Computed values

| Crystal | Symmetry | System | Functional | Cell volume per atom [Å³/atom] | experimental value |
|---|---|---|---|---|---|
| hexagonal LaPt3B (lanthanum platinum boride) | P6/mmm | biaxially strained by -0.8% in the (0001) plane | r²SCAN | 17.5 | - |
| hexagonal HfWN2 (hafnium tungsten nitride) | P-6m2 | - | r²SCAN | 10.9 | - |
| rhombohedral TaNbP2 (tantalum niobium phosphide) | R-3m | - | r²SCAN | 16.2 | - |
| tetragonal SnSi3Ge4 | P-4m2 | - | GFN1-xTB (tight binding) | 24.2 | - |
| cubic CsRbSnCl6 (cesium rubidium tin chloride) | F-43m | - | LDA | 27.0 | - |
| orthorhombic Pr-Fe-Ga-Al compound Pr3Fe3Ga4Al4 | Immm | - | GGA-PBE | 18.8 | - |
| cubic InAlO3 (indium aluminum oxide) | Pm-3m | - | GGA-PBE | 10.3 | - |
| Pb3HfZr2O9 | Cmmm | - | MACE-MPA-0 (machine-learned potential) | 14.8 | - |
| c-BP | - | - | PBE+D3 | 11.8 | volume = 11.77 Å³/atom (diffraction) |
| rhombohedral Li2NbTaO6 (lithium niobium tantalum oxide) | R3 | - | GGA-PBE | 11.5 | - |
| hexagonal In6GeS | P-6m2 | 2 GPa | GGA-PBE | 29.8 | - |
| rhombohedral ZrHf2Nb2N5 (zirconium hafnium niobium nitride) | R3m | - | GGA-PBE | 11.4 | - |
| trigonal GaAlN2 (gallium aluminum nitride) | P3m1 | biaxially strained by -2% in the (0001) plane | GGA-PBE | 10.9 | - |
| In2GaP3 | I-4m2 | - | GGA-PBE | 24.5 | - |
| tetragonal Ba2HgZnO4 (barium mercury zinc oxide) | P4/mmm | biaxially strained by +2% in the (001) plane | MACE-MPA-0 (machine-learned potential) | 19.9 | - |
| L10 PdFe | - | - | r²SCAN | 13.7 | - |